First-principles data

[r2SCAN+rVV10] CuPt-ordered In₂PAs in R3m: calculated largest gap near E_F = 0.449 eV, calculated energy gap between occupied and unoccupied states = 0.449 eV
[PBE+D3(BJ)] HfTiSn₂S₈ in P3m1, neutral S vacancy (V_{S}) (site 4 of 8), 36-atom cell, chemical potentials of the pure elements: formation energy E_f = 1.8 eV
[r²SCAN] Nb₂CN in Imm2, neutral Nb vacancy (V_{Nb}), 32-atom cell, chemical potentials of the pure elements (remark: doubtful: it includes the strain energy of another functional's geometry): formation energy E_f = 4.3 eV
[PBE0@PBE] α-PbO: calculated band gap = 2.7 eV [measured: band gap 1.92 eV (α-PbO litharge, tetragonal)]
[GGA-PBE] diamond cubic Si in Fd-3m: atomic volume = 21 A^3/atom [measured: volume 20.02 Å³/atom (298 K, diffraction)]
[LAK] ZrWC in P3m1, substitutional Hf on the Zr site (Hf_{Zr}), 1/9 substitution: DOS near E_F (about ±0.4 eV) = 0.356 states/eV per atom
[rSCAN] Si₄Ge₃C in P3m1 (remark: doubtful: it includes the strain energy of another functional's geometry): mixing energy relative to SiC and SiGe in the P63mc structure = 362.1 meV atom⁻¹
[GGA-PBEsol] simple cubic Ge, (1 1 1) surface plane, film 7.7 angstroms in thickness: WF = 4.7 eV [measured: Ge (Fd-3m): work function 4.8 eV (single crystal, (111) face, p-type)]